{"compound": "Zn3As2", "space_group": "P42/nmc", "experimental value": "volume 20.33 Å³/atom (diffraction)", "method": "PET-OMATPES (a learned potential that was trained on r²SCAN), at its own relaxed structure and not DFT's", "volume [Å3/atom]": 20.4}
{"compound": "D022 VNi3", "space_group": "I4/mmm, #139", "experimental value": "volume 11.31 Å³/atom (diffraction)", "method": "vdW-DF-cx", "volume [Å3/atom]": 10.8}
{"compound": "monoclinic Cs2Hg3I8", "space_group": "Cm, #8", "experimental value": "volume 45.23 Å³/atom (294 K, diffraction)", "method": "MS2", "volume [Å3/atom]": 48.3}
{"compound": "skutterudite rhodium triarsenide", "experimental value": "volume 18.86 Å³/atom (diffraction)", "method": "OFR2", "volume [Å3/atom]": 19.0}
{"compound": "tetragonal Sr3Cu2Sc2O5S2", "space_group": "I4/mmm, #139", "experimental value": "volume 15.42 Å³/atom (diffraction)", "method": "AM05", "volume [Å3/atom]": 15.0}
{"compound": "monoclinic Y2Mo4O15", "space_group": "P21/c, #14", "experimental value": "volume 15.79 Å³/atom (293 K, diffraction)", "method": "vdW-DF3-opt2", "volume [Å3/atom]": 15.8}
{"compound": "perovskite potassium zinc fluoride", "space_group": "Pm-3m, #221", "experimental value": "volume 13.29 Å³/atom (diffraction)", "method": "r²SCANh", "volume [Å3/atom]": 13.2}
{"compound": "alpha-tin monoxide", "experimental value": "volume 17.48 Å³/atom (diffraction)", "method": "DFT-r2SCAN", "volume [Å3/atom]": 17.9}